Y6NiI10 (#2), Hf at the Y position (site 1 of 3), 1 in 12
functional: HSE06
energy of substitution: 2.39 eV

ordered Cd0.25Zn0.75Se (#160)
functional: HSE06
calculated largest gap near EF: 1.894 eV
calculated HOMO-LUMO gap: 1.894 eV
experiment: Cd0.25Zn0.75Se (alloy, F-43m): band gap = 2.46 eV (film, 15 K, photoluminescence)

La3PAs2 (Immm), (010) surface, 12.1 Å film
functional: r²SCAN
electron affinity: 3.70 eV

Ag3VSe4 (#215), neutral Ag interstitial, 32-atom cell
functional: r²SCAN
maximum host-atom displacement: 0.179 Å

BaAg6P2 (#123), neutral vacant P site, 36-atom cell
functional: r2SCAN+SOC
mean density of states in a window of roughly ±0.4 eV centred on EF: 0.231 states/eV per atom

Ta3W3Mo2 (#38), neutral Mo antisite on the Ta site (next to 2 Mo, 2 Ta and 4 W), 32-atom cell, from the pure elements
functional: HSE06
remark: doubtful: it includes the strain energy of another functional's geometry
E_form: -0.11 eV

Ba2LaTaO6 (R-3)
functional: HSE06
calculated largest gap near EF: 5.146 eV
calculated HOMO-LUMO gap: 5.146 eV

Ca2Pt6Si3 (P31m), neutral Si-on-Pt antisite (10-fold site), 33-atom cell
functional: r2SCAN+SOC
mean density of states in a window of roughly ±0.4 eV centred on EF: 0.400 states/eV per atom

Mg3Si2 (P4/mbm)
functional: HSE06
mean density of states in a window of roughly ±0.4 eV centred on EF: 0.245 states/eV per atom

Sc10TaGe5 (Amm2), middle pair
functional: r²SCAN
cell length a: 11.78 Å
lattice parameter b: 13.92 Å
c-axis length: 7.972 Å
minimum distance between the two tantalum atoms: 4.183 Å

Cd3SSeTe (#186)
functional: r²SCAN
harmonic mean of the directional hole effective masses: 0.336 mₑ

Sn2Ge7Si3 (Cm)
functional: vdW-DF3-opt2
calculated HOMO-LUMO gap: 0.000 eV

RbMgSbBr6 (P312), Cl substituting for Br, 2.78% Cl
functional: MN15
calculated largest gap near EF: 5.230 eV
calculated HOMO-LUMO gap: 5.230 eV

Ga4N2PAs (#6), neutral vacant P site, 32-atom cell
functional: r²SCAN
avg. 1NN radial relaxation around the defect (+ outward, − inward): -0.139 Å
maximum host-atom displacement: 0.508 Å

SrPd6In6 (#12), neutral Pd interstitial, 26-atom cell
functional: AM05
mean density of states in a window of roughly ±0.4 eV centred on EF: 0.440 states/eV per atom

Pb3Se2Te (#10), (110) face, 3.8 Å film
functional: HSEsol
VBM depth below vacuum: 4.61 eV

KRhTe2 (P-3m1), (10-10) surface, 17.7 Å film
functional: r²SCAN
average nearest-neighbor distance: 2.837 Å
slab thickness between the outermost nuclei: 15.99 Å
closest atom–atom distance: 2.544 Å

WVS4 (#8), two-dimensional crystal, 2 layers
functional: r2SCAN+D3(BJ)
cleavage energy Ecl: 0.52 J/m²

triclinic TlSbS2, (100) face, 8.6 Å film
functional: PBEsol
calculated minimum vertical band gap: 1.130 eV
experiment: bulk TlSbS2 (P-1): smallest direct gap = 1.69 eV (300 K, reflectivity)

Ga4P3Sb (Cm), (010) surface, 5.9 Å film
functional: AM05
remark: doubtful: it includes the strain energy of another functional's geometry
surface energy per unit area: 0.70 J/m²

LaPtPdIn (#186), (10-10) face, 4.0 Å film
functional: HSE06
mean density of states in a window of roughly ±0.2 eV centred on EF: 0.621 states/eV per atom

Ru3Pt3Ag4Cu4 (#2)
functional: r²SCAN
mean atomic volume: 14.5 Å³ per atom

Ba5Sn2Bi (#69), P at the Bi position, 1 in 4
functional: HSE06
mean density of states in a window of roughly ±0.4 eV centred on EF: 0.384 states/eV per atom

YScIn2N4 (#119)
functional: PBEsol
E_form: -0.88 eV per atom